{"compound": "CuZn", "space_group": "P4/mmm", "method": "DFT (PBEsol)", "volumetric mass density [g/cc]": 8.656, "mean nearest-neighbour (NN) spacing [angstrom]": 2.550, "unit-cell edge length a [angstrom]": 2.713, "cell length c [angstrom]": 3.361, "shortest interatomic distance involving Cu [angstrom]": 2.550, "expt.": "CuZn (zhanghengite, Pm-3m): density 8.32 g/cm³ (calculated from X-ray cell)"}
{"compound": "ScZrTaV", "space_group": "Pmm2", "system": "+2.25% (001) biaxial strain", "method": "r2SCAN meta-GGA", "D(E) averaged from about 0.2 eV below to about 0.2 eV above EF [states/eV per atom]": 1.072, "mean Fermi velocity ⟨vF⟩ [10⁵ m/s]": 3.122}
{"compound": "RuNiSi2", "space_group": "P4/mmm", "system": "at 6 GPa", "method": "DFT (PBE)", "remark": "without LO-TO splitting", "ω_max(Γ) [cm^-1]": 452}
{"compound": "Fe2Co2BC", "space_group": "Pm", "system": "+3% uniaxial strain along [100]", "method": "DFT (PBEsol)", "magnetization M [μB/atom]": 0.70}
{"compound": "InSbSeTe2", "system": "2D sheet, lattice parameters set to BiSbSeTe2 values", "method": "HSE06@PBE", "theoretical electronic band gap [eV]": 1.09}
{"compound": "rock-salt LaS", "space_group": "Fm-3m", "method": "DFT (PBE)", "D(E) averaged from about 0.2 eV below to about 0.2 eV above EF [states/eV per atom]": 0.578, "mean Fermi velocity ⟨vF⟩ [10⁵ m/s]": 6.905, "VRH shear modulus G [GPa]": 40.13, "Hill-averaged Young's modulus [GPa]": 103.3, "elastic stiffness coefficient c11 [GPa]": 193.0, "elastic stiffness coefficient c12 [GPa]": 24.95}
{"compound": "InGaSSe", "space_group": "P-6m2", "method": "PET-OMat-S+D3(BJ) (machine-learned potential)", "bulk elastic modulus [GPa]": 30}
{"compound": "PtNiCu2Al4", "space_group": "Pmmm", "system": "-1% (001) biaxial strain", "method": "DFT (PBE)", "average volume per atom [A^3/atom]": 13.3}
{"compound": "half-Heusler HfNiSi", "method": "PW91", "electron band mass [m₀]": 0.64}
{"compound": "ordered Hf0.75Ti0.25N", "space_group": "I4/mmm", "method": "DFT (PBE)", "D(E) averaged from about 0.2 eV below to about 0.2 eV above EF [states/eV per atom]": 0.358}
{"compound": "ScNbO4", "space_group": "P2_1/c", "method": "DFT (PBE)", "theoretical electronic band gap [eV]": 2.23, "expt.": "ScNbO4 (monoclinic wolframite-type, P2/c): band gap 4.8 eV (powder, UV-vis diffuse reflectance)"}
{"compound": "Ni3AgCuIn", "space_group": "P3m1", "method": "DFT (PBE)", "remark": "doubtful: it includes the strain energy of another functional's geometry", "enthalpy of formation [eV/atom]": 0.12}
{"compound": "ordered Sn0.5Ge0.5Se2", "space_group": "P-3m1", "system": "+1.2% [0001] uniaxial strain", "method": "r²SCAN+D3(BJ)", "average Poisson strain [%]": -0.089}
{"compound": "Ge2BiScS5", "space_group": "P3m1", "method": "DFT-LDA", "directionally averaged hole effective mass (harmonic mean) [m₀]": 1.477}
{"compound": "GeSi3", "space_group": "Pmn21", "method": "r2SCAN meta-GGA", "remark": "without LO-TO splitting", "ω_max(Γ) [cm^-1]": 503, "expt.": "Si0.75Ge0.25 (diamond-type random alloy, Fd-3m): highest zone-centre phonon 502 cm⁻¹ (film, 300 K, Raman scattering)"}
{"compound": "1T-SnSe2", "space_group": "P-3m1", "method": "PBE+D3(BJ)", "volumetric mass density [g/cc]": 6.012, "mean nearest-neighbour (NN) spacing [angstrom]": 2.727, "unit-cell edge length a [angstrom]": 3.835, "cell length c [angstrom]": 6.000, "average of the 6 shortest interatomic distances from the Sn site [angstrom]": 2.727, "expt.": "density 6.01 g/cm³ (trigonal), a = 3.81, c = 6.14 Å (single crystal)"}
{"compound": "calcite-type ScBO3", "space_group": "R-3c", "method": "SevenNet-l3i5 (machine-learned potential)", "average volume per atom [A^3/atom]": 10.3, "expt.": "volume 9.93 Å³/atom (diffraction)"}
{"compound": "TiZrGe2", "space_group": "Cmmm", "system": "at 5 GPa", "method": "DFT (PBE)", "average volume per atom [A^3/atom]": 17.1}
{"compound": "Hf2W2AlC3", "space_group": "P-3m1", "system": "+3% biaxial (0001) strain at constant perpendicular cell length", "method": "r2SCAN meta-GGA", "theoretical electronic band gap [eV]": 0.00}
{"compound": "TaIrO4", "space_group": "P21/c", "system": "on the lattice of TaNbO4", "method": "DFT (PBE)", "theoretical electronic band gap [eV]": 0.40}
{"compound": "Li2MgSi2O6", "space_group": "R-3", "system": "under 3 GPa", "method": "HSE06@PBE", "theoretical minimum vertical band gap [eV]": 5.763}
{"compound": "HfRuN2", "space_group": "P-6m2", "system": "on the lattice of HfZrN2", "method": "DFT (PBEsol)", "remark": "doubtful", "mean Fermi velocity ⟨vF⟩ [10⁵ m/s]": 2.294}
{"compound": "ordered W0.5Mo0.5S2", "space_group": "P-6m2", "method": "DFT-LDA", "directionally averaged hole effective mass (harmonic mean) [m₀]": 0.671}
{"compound": "Co4InBi", "space_group": "P-6m2", "method": "MACE-MPA-0 (machine-learned potential)", "elastic stiffness coefficient c44 [GPa]": 16.83, "Poisson's ratio from the Hill-averaged bulk and shear moduli": 0.378, "longitudinal wave speed cL in a polycrystal [km s⁻¹]": 3.894, "S-wave velocity of the polycrystalline material [km s⁻¹]": 1.726, "Debye temperature ΘD from the average sound velocity [K]": 237.5}
{"compound": "In2AlSb3", "space_group": "P3m1", "system": "-1% [11-20] uniaxial strain", "method": "PBE0", "theoretical minimum vertical band gap [eV]": 1.725}
{"compound": "TiNiGe", "space_group": "P4/nmm", "method": "RPBE", "remark": "doubtful: it includes the strain energy of another functional's geometry", "enthalpy of formation [eV/atom]": -0.59}
{"compound": "AsTaF8", "space_group": "Cmmm", "system": "on the lattice of SbTaF8", "method": "PBE+D3(BJ)", "mean nearest-neighbour (NN) spacing [angstrom]": 1.905, "average of the 2 shortest interatomic distances from the As site [angstrom]": 1.843}
{"compound": "Hf3W3Zr2C4", "space_group": "P3m1", "system": "+2.4% (0001) biaxial strain", "method": "DFT (PBEsol)", "unit-cell edge length a [angstrom]": 3.219, "cell length c [angstrom]": 20.05, "volumetric mass density [g/cc]": 12.16, "mean nearest-neighbour (NN) spacing [angstrom]": 2.358, "minimum first-shell coordination distance d_min of Hf [angstrom]": 2.217, "first-shell Hf bond distance (max.) [angstrom]": 2.258}
{"compound": "Sr3Ru2O5Br2", "space_group": "I4/mmm", "method": "r2SCAN meta-GGA", "D(E) averaged from about 0.4 eV below to about 0.4 eV above EF [states/eV per atom]": 0.558}
{"compound": "Co4HfTiGe4", "space_group": "Cmmm", "method": "DFT (PBE)", "bulk elastic modulus [GPa]": 158}
{"compound": "ordered GaP0.25As0.75", "space_group": "Amm2", "method": "DFT (PBEsol)", "average volume per atom [A^3/atom]": 22.0}
{"compound": "Ru4RhCo3", "space_group": "Pmm2", "method": "DFT (PBEsol)", "D(E) averaged from about 0.2 eV below to about 0.2 eV above EF [states/eV per atom]": 1.184, "spin polarization near the Fermi level [%]": 0.91, "highest spin magnetic moment among all atomic sites [Bohr magnetons]": 1.001}